pyrite FeS₂ [Pa3̄] by optB88-vdW -> mean atomic volume 13 Å³ per atom; vs experiment: volume = 13.25 Å³/atom (295 K, diffraction)
Hg₃Tl₂Te₄ [C2/c] by revPBE+D3 -> mean atomic volume 31 Å³ per atom; vs experiment: volume = 31.42 Å³/atom (293 K, diffraction)
scheelite-type GdLiF₄ by revPBE -> mean atomic volume 13 Å³ per atom
L21 AlHfPd₂ by GGA-PBEsol -> mean atomic volume 16 Å³ per atom
rhodochrosite (MnCO₃) [R3̄c] by GGA-PBE -> mean atomic volume 11 Å³ per atom; vs experiment: volume = 10.28 Å³/atom (diffraction)
rock salt LaSe [Fm3̄m] by GGA-PBEsol -> mean atomic volume 27 Å³ per atom; vs experiment: volume = 27.65 Å³/atom (diffraction)
Ni3Si [Pm-3m] by MS2 -> mean atomic volume 10 Å³ per atom
tetragonal SrC2 [I4/mmm] by MS2 -> mean atomic volume 19 Å³ per atom; vs experiment: volume = 19.09 Å³/atom (diffraction)